Calculated properties

Compound, Space group, Case, observed, Method, Remark, Volume per atom [Å3/atom]
Ta3Co7FeAl, P3m1, -, -, GGA-PBEsol, -, 12.0
Ca3 O1 Si1, Pnma, -0.5% (010) biaxial strain, unstrained Ca3 O1 Si1 (Pnma): volume = 20.98 Å³/atom (diffraction), PET-MAD-S 1.6 (machine-learned potential), -, 20.6
In1 Pb1 Pt10, Pmmm, -, -, HISS, -, 15.9
Ba3 C4 Co1, C2/m, -, -, HSEsol, -, 20.0
Nb1 Ni2, Fd-3m, -0.8% (001) biaxial strain, -, r²SCAN, -, 12.6
Pb3Sn2CdTe6, C2/m, at 1 GPa, -, GGA-PBEsol, -, 30.9
Zn5HgSe3Te3, P3m1, -, -, PET-MAD-S 1.6 (machine-learned potential), -, 26.7
N1 Ru1 Ta1, P4/nmm, -, -, r²SCAN, -, 12.0
Mg2SnTe4, I-42m, -, -, GGA-PBEsol, -, 35.1
As2 Mg6 Mn1, P-62m, uniaxial strain ε = +1.5% along [0001], -, TM, -, 19.6
Ag2 Ba1 Sb1 Zn1, Imm2, -, -, GGA-PBEsol, -, 24.1
Al1 In2 N4 Y1, P4/mmm, -, -, GGA-PBEsol, -, 12.3
Cu2 Mg1 S4 Ti1, I-4, -, -, MACE-MPA-0 (machine-learned potential), -, 20.1
H1 K1 Se1, P21/m, -, -, HSE, doubtful: it relaxed to a cell whose proportions differ from the given one's by over 8%, 26.5
Mg3 Se2 Sn3 Te4, C2/m, uniaxial strain ε = +3% along [001], -, GGA-PBEsol, -, 27.4
Ag1 Hf1 Zn6, P4/mmm, -, -, GGA-PBEsol, -, 15.1